Calculated properties

[PET-OMat-S (machine-learned potential)] tantalum carbide [P6_3/mmc], neutral carbon vacancy, 32-atom cell, C-rich: formation energy = 1.7 eV
[r²SCAN] Nb2 O15 Sr5 Ta2 [P-3m1]: hole mass (harmonic mean over directions) = 1.438 m_e
[PBE+D3+SOC] Bi2 Br1 I1 [C2/m] (remark: doubtful: the gap is so narrow that the bands may be crossed or inverted): calculated band gap = 0.0 eV [measured: BiBr0.5I0.5 (alloy, C2/m): band gap = 0.1 eV (77 K, laser ARPES on cleaved)]
[r²SCAN] Hf1 S2 Se2 Sn1, isolated sheet (remark: doubtful): density of states within about 0.4 eV of the Fermi level = 0.083 states/eV per atom
[PET-OMat-S (machine-learned potential)] Pd1 Pt1 Si2 [Pmn2_1]: lowest optical phonon at the zone centre (negative if imaginary) = 45.33 cm⁻¹
[r²SCAN] C1 Hf1 N2 Ti2 [P-3m1], molybdenum-for-titanium substitution, 1 in 8: density of states within about 0.4 eV of the Fermi level = 0.286 states/eV per atom
[PBEsol] Cu3 Ni2 [Immm]: lattice constant a = 2.489 Å, lattice constant b = 3.543 Å, lattice constant c = 12.42 Å, density = 9.339 g/cm³, mean distance to the nearest neighbour = 2.467 Å, shortest distance between two atoms = 2.457 Å
[PBEsol] B1 C1 La1 [I4mm], barium-for-lanthanum substitution, 1 in 8: substitution energy = 2.0 eV
[PBE+D3(BJ)] (100)-oriented Al4 Cu1 Zn1 surface [I422], 6.1 Å film: work function = 4.3 eV
[PET-OMAD-S (machine-learned potential)] CuAl4 [Immm], neutral Cu vacancy, 35-atom cell, Al-rich: formation energy = 0.7 eV
[PBE] Al3 Ga2 N6 Sc1 [C2/m]: shortest distance between two atoms = 2.018 Å
[MACE-MPA-0 (machine-learned potential)] Ge1 Si1 Sn2 [R3m] (remark: without LO-TO splitting): highest zone-center phonon = 295 cm-1